| Compound | Space group | Functional | Remark | ΔH_f [eV per atom] | experiment |
|---|---|---|---|---|---|
| Sr2SF2 | P-3m1 | PET-MAD-S 1.6+D3(BJ) (machine-learned potential) | - | -3.61 | - |
| Li2BaP2 | I4/mmm | HSE06 hybrid DFT | - | -0.95 | - |
| ScGe2SbSe5 | P3m1 | r²SCAN+rVV10 | - | -0.66 | - |
| Hf4AgZnN2 | P-6m2 | r²SCAN+SOC | doubtful: it includes the strain energy of another functional's geometry | -0.98 | - |
| HfMo3N4 | Pm-3m | DFT-LDA | doubtful: it includes the strain energy of another functional's geometry | -0.89 | - |
| Sc2SnSe | R-3m | r2SCAN meta-GGA | doubtful: it relaxed to a cell whose proportions differ from the given one's by over 8% | -1.24 | - |
| BaRhAl4Si2 | P4/mmm | r2SCAN meta-GGA | - | -0.57 | - |
| SrMgAl3 | I-4m2 | vdW-DF3-opt1 | - | -0.26 | - |
| TaMoW8 | P-1 | BEEF-vdW | - | -0.05 | - |
| GeSnS2 | C2/m | r2SCAN meta-GGA | - | -0.28 | - |
| Ta3W4Nb | Pmm2 | r²SCAN+rVV10 | doubtful: it includes the strain energy of another functional's geometry | 0.08 | - |
| Zn2SiO4 | Pbam | r²SCAN+rVV10 | - | -2.15 | Zn2SiO4 (R-3): formation enthalpy -1636.7 kJ/mol (298 K) |
| TiWGeSi3 | P4mm | PET-OMAD-S (machine-learned potential) | - | -0.39 | - |
| Sc3SiTe2 | Immm | DFT (PBEsol) | - | -1.08 | - |
| Sr2RhZn | Amm2 | DFT (PBEsol) | - | -0.26 | - |
| CaTiB4 | P6/mmm | SevenNet-0 (machine-learned potential) | - | -0.70 | - |
| Rb2CaMgF6 | Fm-3m | PET-MAD-S 1.6 (machine-learned potential) | - | -3.67 | - |
| TiNi2Al | P63/mmc | SCAN | doubtful: it includes the strain energy of another functional's geometry | -0.66 | - |
| KBiSTe | R3m | HSE06 hybrid DFT | - | -0.74 | - |
| HfN | P-62m | DFT (PBEsol) | - | -1.59 | HfN (NaCl type, Fm-3m): formation enthalpy -369.4 kJ/mol, or -1.914 eV/atom |
| ZrNi5 | Cmmm | DFT (PBEsol) | - | -0.27 | ZrNi5 (F-43m): formation enthalpy -210 kJ/mol |
| Ra2ZnSeO6 | Fm-3m | DFT (PBEsol) | - | -1.72 | - |
| ScHfZr3 | Cm | r2SCAN meta-GGA | - | 0.06 | - |
| In5AsP2SO2 | Pmm2 | DFT (PBEsol) | - | -0.50 | - |
| MoTeS4 | P2/m | r²SCAN+rVV10 | - | -0.36 | - |
| TiTaNbIr | F-43m | optB88-vdW | - | -0.50 | - |
| NbWC | P4/nmm | mBEEF | - | -0.36 | - |
| Sb2Te5 | Fdd2 | PET-OMat-S (machine-learned potential) | doubtful: it relaxed to a cell whose proportions differ from the given one's by over 8% | 0.01 | - |
| Sb3AlNAs3 | Cm | optB88-vdW | doubtful: it includes the strain energy of another functional's geometry | 0.10 | - |
| Hf2Ti2O | P4/mmm | HSE06 hybrid DFT | - | -1.04 | - |
| CaYGe2 | Amm2 | TPSS | - | -0.81 | - |
| Lu2InSn3O6 | C2/m | MACE-MPA-0 (machine-learned potential) | - | -2.20 | - |